Compound  Space group  Case  Method  Remark  Maximum zone-center phonon frequency (no LO-TO splitting) [cm^-1]  experiment
TiZrS4  P3m1  -1.5% uniaxial strain along [11-20]  PBE+D3(BJ)  without LO-TO splitting  370  -
B2NbO8Ta  I-4m2  -  MACE-MPA-0 (machine-learned potential)  without LO-TO splitting  940  -
NaLaTi2Se6  Amm2  -  MACE-MPA-0 (machine-learned potential)  without LO-TO splitting  229  -
cubic O3SrTi  -  +2% axial strain along [110] at fixed cross-section  PET-MAD-S 1.6 (machine-learned potential)  without LO-TO splitting  510  unstrained O3SrTi (cubic perovskite, Pm-3m): highest zone-centre phonon 546.1 cm⁻¹ (single crystal, 300 K, FTIR reflectivity)